Computed values

Q: What does Boltzmann equation in PBEsol give for rhombohedral In₁₁AuRb₈ in R3̄c (temperature: 300)?
A: The mean relative phonon linewidth at 300 K (BTE, PBEsol) is 9.58 %.

Q: What does r²SCAN give for MgZn2N2 in Ibca?
A: The bulk modulus K is 140 GPa.

Measurements on HfC (B1, Fm-3m) find a cohesive energy of 1510 kJ/mol. Measurements on HfC (cubic, Fm-3m) find a density of 12.3 g/cm³ (293 K).
Q: What does r²SCAN give for hexagonal HfC in P6₃/mmc?
A: The density is 11.98 g cm⁻³, the cohesion energy is 7.52 eV per atom and the N(EF) is 0.211 per eV per atom.

Task: estimate the r2SCAN+rVV10 result for a (112̄0)-oriented rhombohedral BiMgLi₃Se surface in R3m.
Answer: surface formation energy 0.5 J/m²

Task: estimate the r²SCAN result for NaCaTi3NbV2Co6Sb8 in Pm.
Answer: density 6.80 g cm⁻³, cohesion energy 4.21 eV per atom and N(EF) 0.09 per eV per atom

In the lab, CrTe (B8_1 (NiAs type), P63/mmc) shows a resistivity of 500 μΩ cm (298 K).
Q: What does phonons alone in PBEsol, with the spins held in order, at 300 K give for rock-salt CrTe?
A: The resistivity due to electron-phonon scattering at 300 K is 18.08 uOhm cm and the phonon-limited electron MFP at 300 K is 12.1 nm.

Q: What does r²SCAN give for Sr3BiF4 in P4/mmm?
A: The mean atomic volume is 21 Å^3/atom.

Q: What does r2SCAN+rVV10 give for rhombohedral NOAsF₆ in R3?
A: The density is 3.18 g cm⁻³, the energy above the lowest-energy combination of other phases is 9 meV per atom and the cohesion energy is 3.58 eV per atom.

Task: estimate the r²SCAN result for orthorhombic Al₂Co₇Fe₂B₈ in Immm.
Answer: calculated energy gap 0.0 eV

Q: What does r²SCAN give for a (001)-oriented monoclinic LaSeS surface in P2₁/c?
A: The surface formation energy is 0.6 J/m².

Q: What does HSE06 give for orthorhombic HfCa₂O₄ in Pbam?
A: The calculated energy gap is 5.5 eV.

Experiment gives VO2 (P21/c) a thermal conductivity of 3.5 W/(m K) (polycrystal, 99% dense, 295 K, laser flash).
Task: estimate the Boltzmann equation in r2SCAN+U result for VO2(M1) in P21/c (temperature: 300) (remark: without scattering by spins).
Answer: r2SCAN+U direction-averaged lattice thermal conductivity κL at 300 K 5.50 W/m-K, smallest principal value of the lattice thermal conductivity tensor at 300 K from the Boltzmann transport equation with r²SCAN+U 5.07 W/m-K and lattice thermal conductivity anisotropy κ_max/κ_min at 300 K (r2SCAN+U, BTE) 1.18

Q: What does r²SCAN give for monoclinic Ir₄NiW₅ in P2₁/m?
A: The density is 19.96 g cm⁻³, the energy above the lowest-energy combination of other phases is 24 meV per atom, the cohesion energy is 7.52 eV per atom and the N(EF) is 0.55 per eV per atom.

Q: What does r2SCAN+rVV10 with the gap of G₀W₀@r2SCAN, with independent particles give for 2H-MoS₂ (gap: G0W0, wavelength: 365, period: 100, width: 30, height: 150)?
A: The Re(ñ) of the film at 365 nm is 3.68 and the thin-film extinction coefficient (k) at λ = 365 nm is 2.40.

Q: What does r²SCAN give for hexagonal La₅Si₃O₁₃ in P6₃/m?
A: The enthalpy of formation is -3.5 eV per atom.

Task: estimate the r²SCAN result for cubic CaP in Fm3̄m.
Answer: density 2.35 g cm⁻³, cohesion energy 3.57 eV per atom and N(EF) 1.047 per eV per atom

Task: estimate the r²SCAN result for CsHf2Zr4As4Te4 in P2/m.
Answer: a-axis plasma frequency 3.21 eV, b-axis plasma frequency 3.41 eV, ωp (E ∥ c) 0.48 eV and ratio of the second-smallest to the smallest plasma frequency 10.7

Q: What does GGA-PBEsol give for a (041)-oriented orthorhombic WV surface in Cmmm?
A: The surface formation energy is 3.6 J/m².

Q: What does r²SCAN give for monoclinic TiAlScBeO₆ in P2₁/c?
A: The enthalpy of formation is -3.4 eV per atom.

Task: estimate the HSE06 result for Tl2VO3 in Pnma (remark: without scattering by spins).
Answer: κ_lat (a axis, 300 K, HSE06 BTE) 0.44 W/m-K, lattice thermal conductivity κb at 300 K from HSE06 BTE calculations 1.13 W/m-K, lattice thermal conductivity along the c axis at 300 K (BTE, HSE06) 0.42 W/m-K, isotopically pure mean κL at 300 K (HSE06, BTE) 0.67 W/m-K and maximum directional lattice thermal conductivity κ_lat at T = 300 K (BTE with HSE06 force constants) 1.13 W/m-K

Q: What does r²SCAN give for Pt2Si in P-62m?
A: The vF (rms) is 6.98 10⁵ m/s, the a-axis plasma frequency is 3.63 eV, the b-axis plasma frequency is 3.63 eV and the ωp (E ∥ c) is 4.54 eV.

Task: estimate the r2SCAN+rVV10 result for monoclinic In₂KCsSb₈ in C2.
Answer: density 5.00 g cm⁻³, energy above the lowest-energy combination of other phases 39 meV per atom and cohesion energy 2.71 eV per atom

Task: estimate the a model fitted to full electron-phonon transport (PBEsol, on bands fitted to HSE06's, with spin-orbit coupling) result for rhombohedral RhKTe₂ in R3̄m (carriers: electrons).
Answer: highest direction-averaged electron power factor (PF), modelled by a fit to full matrix elements 64 μW/(cm K²)

Task: estimate the r²SCAN result for tetragonal Pt₄NiS₅ in P4₂/mmc.
Answer: mean atomic volume 18 Å^3/atom

When Mn3O4 (I41/amd) is measured, the formation enthalpy is -1386.6 kJ/mol (298 K).
Q: What does r2SCAN+U give for Mn3O4 in I41/amd?
A: The enthalpy of formation is -2.1 eV per atom.

Task: estimate the r2SCAN+DMFT at 600 K with J = 0.95 eV and a fixed double counting result for hexagonal Zn₃Fe in P6₃/mmc (j: 0.95, double counting: fixed, bands: r2scan, kelvin: 600).
Answer: change in resistivity ρ on lowering the assumed scattering rate from Γ to Γ/10 12 % and κel (DMFT, PM phase, T = 600 K) 10.2 W/m-K

Q: What does r2SCAN+U give for Na2PbNiO4 in I212121 (temperature: 300)?
A: The r2SCAN+U BTE 4ph share of heat-carrying phonon scattering at T = 300 K is 3.0 % and the MFP above which phonons contribute half of κL at 300 K from the Boltzmann transport equation with r²SCAN+U is 55.2 nm.

Task: estimate the r²SCAN result for tetragonal Ga₅CoDy in P4/mmm.
Answer: phonon-limited resistivity at 300 K along the most conductive direction (r2SCAN) 11.43 uOhm cm, resistivity anisotropy ρ_max/ρ_min (r2SCAN) 2.15, electrical resistivity due to phonon scattering at 77 K, calculated with Ziman's formula and the r2SCAN functional 2.31 uOhm cm, phonon-limited (1/ρ)(dρ/dT) at T = 300 K from r2SCAN 0.358 % per K, Drude mean free time of electrons at 300 K from the r2SCAN functional 15.1 fs and Drude plasma frequency calculated with r2SCAN 4.82 eV

Task: estimate the r2SCAN+U result for rhombohedral CuCsO₂ in R3̄.
Answer: density 4.68 g cm⁻³ and energy above the lowest-energy combination of other phases 198 meV per atom

Task: estimate the r²SCAN result for orthorhombic BeRbPO₄ in Pna2₁.
Answer: mean atomic volume 13 Å^3/atom

Q: What does r²SCAN give for LiSnS in C2/m?
A: The bulk modulus K is 35 GPa.

Q: What does HSEsol give for Be2NiO3 in P42/mmc?
A: The enthalpy of formation is -2.4 eV per atom.